Simulation summary

* Ba2CaSnTe4 [P2/m]: PBEsol (remark: without LO-TO splitting) top optical phonon 171 cm⁻¹
* MgPt2Si2 [#12]: PET-OMAD-S (machine-learned potential) lowest optical phonon at the zone centre (negative if imaginary) 96.74 cm⁻¹
* NbRh [#123]: BEEF-vdW volume 16.0 Å³ per atom [experiment: volume = 15.38 Å³/atom (diffraction)]
* Sr2AlNbO6 [#87], uniaxially strained by +2.4% along [110]: r²SCAN (remark: doubtful) calculated smallest direct gap 3.384 eV